La3Pb (space group #221); PBE+rVV10L (remark: without LO-TO splitting); maximum zone-center phonon frequency (no LO-TO splitting) 103 cm^-1
3R-MoSSe (space group #160); vdW-DF2 (remark: without LO-TO splitting); maximum zone-center phonon frequency (no LO-TO splitting) 391 cm^-1 [measured: MoSSe (P3m1): highest zone-centre phonon = 442 cm⁻¹ (film, 1 layer, 10 K, Raman)]
ordered W0.5Mo0.5S2, two-dimensional structure; PBEsol (remark: without LO-TO splitting); maximum zone-center phonon frequency (no LO-TO splitting) 460 cm^-1
corundum (alumina), (0001) plane strained biaxially by -2.4%; PBE (remark: without LO-TO splitting); maximum zone-center phonon frequency (no LO-TO splitting) 755 cm^-1 [measured: unstrained Al2O3 (corundum, R-3c): highest zone-centre phonon = 751 cm⁻¹ (ceramic, Raman backscattering)]
CdPdAl2 (space group #225); PBEsol (remark: without LO-TO splitting); maximum zone-center phonon frequency (no LO-TO splitting) 212 cm^-1
HfRuSi (space group #216); MACE-MPA-0 (machine-learned potential) (remark: without LO-TO splitting); maximum zone-center phonon frequency (no LO-TO splitting) 246 cm^-1
vanadium nitride (VN) (space group #186); PET-MAD-S 1.6 (machine-learned potential) (remark: without LO-TO splitting); maximum zone-center phonon frequency (no LO-TO splitting) 584 cm^-1
CaCd2As2 (space group #164), (0001) plane strained biaxially by -1.5%; WC (remark: without LO-TO splitting); maximum zone-center phonon frequency (no LO-TO splitting) 195 cm^-1
Sr2PdO3 (space group #71), (001) plane strained biaxially by +2.4%; r2SCAN (remark: without LO-TO splitting); maximum zone-center phonon frequency (no LO-TO splitting) 560 cm^-1
3C-silicon carbide, (111) plane strained biaxially by +1%; PET-OMat-S (machine-learned potential) (remark: without LO-TO splitting); maximum zone-center phonon frequency (no LO-TO splitting) 772 cm^-1 [measured: unstrained SiC (3C (zinc blende), F-43m): highest zone-centre phonon = 797.5 cm⁻¹ (292 K, FTIR reflectance)]
Cu3Au-type PtNi3; CHGNet 0.3.0 (machine-learned potential) (remark: without LO-TO splitting); maximum zone-center phonon frequency (no LO-TO splitting) 202 cm^-1
anatase-type tin dioxide (space group #141), (001) plane strained biaxially by +2.4%; PBEsol (remark: without LO-TO splitting); maximum zone-center phonon frequency (no LO-TO splitting) 663 cm^-1 [measured: unstrained SnO2 (rutile, P42/mnm): highest zone-centre phonon = 779.5 cm⁻¹ (powder, 80 K, Raman spectroscopy)]
CuIn4 (space group Ccce); PBE (remark: without LO-TO splitting); maximum zone-center phonon frequency (no LO-TO splitting) 161 cm^-1
Cd2ZnTe3 (space group I-4m2), -1% uniaxial strain along [001]; PBEsol (remark: without LO-TO splitting); maximum zone-center phonon frequency (no LO-TO splitting) 173 cm^-1
K2CuBiBr6 (space group #225); RPBE (remark: without LO-TO splitting); maximum zone-center phonon frequency (no LO-TO splitting) 170 cm^-1
ordered SnSe0.25Te0.75 (space group #123), (001) plane strained biaxially by -3%; PBEsol (remark: without LO-TO splitting); maximum zone-center phonon frequency (no LO-TO splitting) 121 cm^-1
arsenic triiodide (AsI3) (space group #148); LDA (remark: without LO-TO splitting); maximum zone-center phonon frequency (no LO-TO splitting) 205 cm^-1 [measured: highest zone-centre phonon = 216 cm⁻¹ (solid-state vibrational spectra)]
RuNiAl2 (space group #123); PBEsol (remark: without LO-TO splitting); maximum zone-center phonon frequency (no LO-TO splitting) 387 cm^-1
SnMoS4 (space group #187), (0001) plane strained biaxially by +0.75%; PBE+D3(BJ) (remark: without LO-TO splitting); maximum zone-center phonon frequency (no LO-TO splitting) 418 cm^-1
cadmium telluride (CdTe); r2SCAN (remark: without LO-TO splitting); maximum zone-center phonon frequency (no LO-TO splitting) 137 cm^-1 [measured: highest zone-centre phonon = 141 cm⁻¹ (Raman scattering)]
α-aluminum sulfide, (0001) plane strained biaxially by +1%; PBE (remark: without LO-TO splitting); maximum zone-center phonon frequency (no LO-TO splitting) 480 cm^-1
wurtzite AlN (space group P63mc); PBEsol+D3 (remark: without LO-TO splitting); maximum zone-center phonon frequency (no LO-TO splitting) 729 cm^-1 [measured: AlN (F-43m): highest zone-centre phonon = 646 cm⁻¹ (film, infrared spectroscopic ellipsometry)]
ordered Hf0.5Ti0.5S2 (space group #164), (0001) plane strained biaxially by +2%; rev-vdW-DF2 (remark: without LO-TO splitting); maximum zone-center phonon frequency (no LO-TO splitting) 332 cm^-1
Ti3Sn (space group #221); SevenNet-l3i5 (machine-learned potential) (remark: without LO-TO splitting); maximum zone-center phonon frequency (no LO-TO splitting) 187 cm^-1